| Formula | Symmetry | System | Method | Remark | Result | observed |
|---|---|---|---|---|---|---|
| CrB-type VB | Cmcm | - | PBEsol | - | density of states within about 0.2 eV of the Fermi energy 0.297 states/eV per atom; average band velocity magnitude at E_F 4.053 10⁵ m/s; direction-averaged Drude plasma frequency 4.139 eV; direction-averaged resistivity scaling figure of merit (ρ_0λ) 13.00 10⁻¹⁶ Ω m² | - |
| Sn₆SiGe₅ | Cm | - | MACE-MPA-0 (machine-learned potential) | - | longitudinal sound speed in the polycrystalline material 3.674 km s⁻¹; polycrystalline shear wave velocity 1.871 km s⁻¹; θ_D from the mean sound velocity 204.1 K | - |
| Cd4MgZnSe5Te | Cm | -3% biaxial strain in the (001) plane, other dimensions held | r2SCAN | without LO-TO splitting | highest phonon wavenumber at q = 0 (without LO–TO splitting) 325 cm^-1 | - |
| Li₂RaSiSe₄ | I4̄2m | - | HISS | - | elastic constant C13 25.51 GPa; elastic constant C33 50.77 GPa; elastic constant C44 18.30 GPa; Poisson's ratio (Voigt–Reuss–Hill average) 0.286; longitudinal sound speed in the polycrystalline material 3.683 km s⁻¹; polycrystalline shear wave velocity 2.017 km s⁻¹ | - |
| Rh₂Cu₃ | R3̄m | - | r2SCAN | - | density of states within about 0.2 eV of the Fermi energy 0.888 states/eV per atom; spin polarization near E_F -67.26 %; maximum site-projected spin moment 0.936 μ_B; direction-averaged Drude plasma frequency 5.085 eV; Drude plasma frequency for light polarized in the basal plane 4.921 eV; ω_p ∥ c 5.399 eV | - |
| Ag2MnGeS4 | I-4 | - | PBEsol | - | formation energy -0.33 eV atom⁻¹ | - |
| Zr2Se3Te | P3m1 | - | rev-vdW-DF2 | without LO-TO splitting | highest phonon wavenumber at q = 0 (without LO–TO splitting) 250 cm^-1 | - |
| LaNiPdAs₂ | I4̄m2 | ε_biax = +1.5% in the (110) plane | HISS | - | lowest q = 0 optical phonon frequency ν_opt (minus sign if imaginary) 38.29 cm^-1 | - |
| TiCoCuAl | Pmm2 | - | EAM (force field) | doubtful: it relaxed to a cell whose proportions differ from the given one's by over 8% | lowest q = 0 optical phonon frequency ν_opt (minus sign if imaginary) 101.1 cm^-1 | - |
| K2SnHfSe4 | P2/m | +2.25% shear strain between [100] and [010] | PBEsol | - | elastic strain energy 1.342 meV per atom; τ 0.700 GPa | - |
| 1T-VS₂ | - | shear strain of +2.25% between the [112̄0] and [0001] directions | PBEsol+SOC | - | density of states within about 0.2 eV of the Fermi energy 0.620 states/eV per atom; maximum site-projected spin moment 0.539 μ_B; maximum magnitude of the site-projected orbital moment 0.006 μ_B | - |
| Ba₄As₂HBr | R3̄m | - | LDA | doubtful: it relaxed to a cell whose proportions differ from the given one's by over 8% | cell volume per atom 31.5 Å^3/atom | - |
| Nb₅In | P4/mmm | ε_biax = +2.4% in the (001) plane | r2SCAN | - | theoretical energy gap 0.00 eV | - |
| FeN | I4/mmm | - | HSE03 | - | cell volume per atom 9.5 Å^3/atom | FeN (F-43m): volume 9.99 Å³/atom (diffraction) |
| LaZn4In | Cmmm | - | PET-OMAD-S (machine-learned potential) | - | bulk modulus 72 GPa | - |
| Cs₂TiBr₄Cl₂ | I4/mmm | - | HSE06 | - | theoretical energy gap 2.59 eV | - |
| CuGa₃P₂S₂ | P4̄m2 | - | MACE-MPA-0 (machine-learned potential) | - | formation energy -0.50 eV atom⁻¹ | - |
| MgHfIr₂ | Fm3̄m | - | AM05 | - | density of states within about 0.2 eV of the Fermi energy 0.093 states/eV per atom | - |
| ScCuSeTe | R3̄m | - | PBEsol | - | theoretical lowest direct bandgap 0.963 eV | - |
| HfTa₂W₃ | Cmm2 | - | PBEsol | without LO-TO splitting | highest phonon wavenumber at q = 0 (without LO–TO splitting) 207 cm^-1 | - |
| RhScAl₂S₆ | R3̄ | - | LDA | - | hole effective mass m_h* harmonically averaged over directions 1.509 m_e | - |
| CuAuIn2S4 | I-4 | - | LDA+SOC | doubtful: the gap is so narrow that the bands may be crossed or inverted | theoretical energy gap 0.05 eV | - |
| YbNi4Cd | F-43m | - | HSE06 | - | theoretical energy gap 0.00 eV | - |
| BeCd₂ZnTe₄ | R3m | +3% biaxial strain parallel to (0001), zero out-of-plane strain | HSE06 | without LO-TO splitting | highest phonon wavenumber at q = 0 (without LO–TO splitting) 459 cm^-1 | - |